Calculated properties

DFT-r2SCAN gives lithium hexafluorosilicate [P-3m1] a net magnetic moment of 0.0 μB per atom.
DFT-HSE06 predicts that RbSbBF<sub>7</sub> [R3] has a calculated band gap of 7.2 eV.
In experiments on SnF2 (P212121), the volume is 18.11 Å³/atom (diffraction). In experiments on SnF2 (monoclinic, C2/c), the formation enthalpy is -649 kJ/mol. a learned potential, on a structure that the potential relaxed and DFT didn't predicts that stannous fluoride [Pna2<sub>1</sub>] has a volume by a learned potential, on a structure that it relaxed and DFT didn't of 16.79 Å³ per atom, a formation energy by a learned potential, on a structure that it relaxed and DFT didn't of -2.360 eV per atom and an energy above rivals by a learned potential, on a structure that it relaxed and DFT didn't of 7 meV per atom.
Boltzmann equation in PET-MAD, on a structure that the potential relaxed and DFT didn't predicts that InLa<sub>5</sub>Te<sub>8</sub> [I-4] (temperature: 300) has a share of the lattice thermal conductivity that is tunnelling between modes at 300 K by the Boltzmann equation in a learned potential of 20 %, a share of the heat-carrying phonons' scattering that is by four-phonon collisions at 300 K by the Boltzmann equation in a learned potential of 12 % and a free path beyond which half of the heat is carried at 300 K by the Boltzmann equation in a learned potential of 11.3 nm.
DFT-r2SCAN gives sodium calcium orthosilicate [P2<sub>1</sub>3] an electronic permittivity of 2.68, a lowest optical vibration of -79 cm⁻¹ and a highest vibration at Γ, with the longitudinal shift of 1041 cm⁻¹.
DFT-r2SCAN gives In<sub>3</sub>Ca<sub>2</sub>I<sub>7</sub> [Immm] a density-of-states mass of the electrons of 1.43 mₑ, an electron mass in the lightest direction of 0.66 mₑ, an electrons' distance to the next band at their edge of 0.79 eV, a density-of-states mass of the holes of 1.11 mₑ, a hole mass in the lightest direction of 0.26 mₑ and a holes' distance to the next band at their edge of 0.88 eV.
r²SCAN+rVV10 gives Rb<sub>2</sub>Te<sub>5</sub> [C2/m] a formation energy of -0.6 eV per atom.
DFT-PBE gives CdAg<sub>5</sub>Pd<sub>2</sub> [I4/mmm] a formation energy of -0.1 eV per atom.
DFT-r2SCAN predicts that K2TaSbO6 [R-3m] (remark: without LO-TO splitting) has a highest zone-center phonon frequency of 906 cm⁻¹.
DFT-r2SCAN predicts that ordered Cs<sub>0.5</sub>Rb<sub>0.5</sub>N<sub>3</sub> [P4/m] has a shear modulus of 7 GPa and a Young's modulus of 18 GPa.
DFT-r2SCAN gives BaNaAs [P-62m] a density of 4.30 g/cm³, an energy above competing phases of -74 meV/atom and a cohesive energy of 3.07 eV/atom.
r²SCAN+rVV10 predicts that Hg<sub>3</sub>I [Cmmm] has a formation energy of -0.1 eV per atom.
DFT-r2SCAN predicts that AlPdLiSi [F-43m] has a density of 5.14 g/cm³, an energy above competing phases of 145 meV/atom, a cohesive energy of 3.91 eV/atom and a states at Fermi level of 0.21 per eV per atom.
r²SCAN+rVV10 predicts that Bi<sub>4</sub>BaO<sub>6</sub>Cl<sub>2</sub> [I4/mmm] has a formation energy of -1.6 eV per atom.
Measurements on AgAsS2 (smithite, C2/c) find a refractive index of 3.27 (at 589 nm, single value for biaxial crystal). Measurements on AgAsS2 (trechmannite, R-3) find a size of the birefringence of 0.05 (at 589 nm). r²SCAN, of the electrons alone, at long wavelengths predicts that AgAsS<sub>2</sub> [C2/c] has a birefringence of 1.360 and a refractive index of 3.640.
Experiment gives HgCsBr3 (trigonal noncentrosymmetric, P32) a band gap of 3.0 eV (powder, UV-vis diffuse reflectance). DFT-HSE06 predicts that HgCsBr<sub>3</sub> [Pmm2] has a calculated least direct gap of 2.93 eV.